Simulation summary

crystal, symmetry, method, result, experiment
orthorhombic KNaSe, Pnma, r2SCAN+rVV10, D_calc 2.85 g/cm³; E_hull (compound itself excluded from the hull) -44 meV atom⁻¹; crystal binding energy relative to isolated atoms 2.90 eV/atom, -
rutile tin dioxide, -, DFT-r2SCAN, "κ_lat along the a axis at 300 K from the phonon Boltzmann equation in r2SCAN 39.25 W m-1 K-1; κph(300 K) parallel to b from the Peierls–Boltzmann equation at the r²SCAN level 39.25 W m-1 K-1; κph ∥ c (300 K, BTE, r2SCAN) 59.83 W m-1 K-1; phonon MFP at 50% of cumulative κL at 300 K from the Boltzmann transport equation with r2SCAN 80.5 nm; mean κ_lat at 300 K with no phonon–isotope scattering (r2SCAN phonon BTE) 48.73 W m-1 K-1; four-phonon scattering fraction for heat-carrying modes at 300 K from the Boltzmann transport equation with r2SCAN 4.0 %", "thermal conductivity = 55 W/(m K) (rutile, in the basal plane), thermal conductivity = 98 W/(m K) (along c, 300 K)"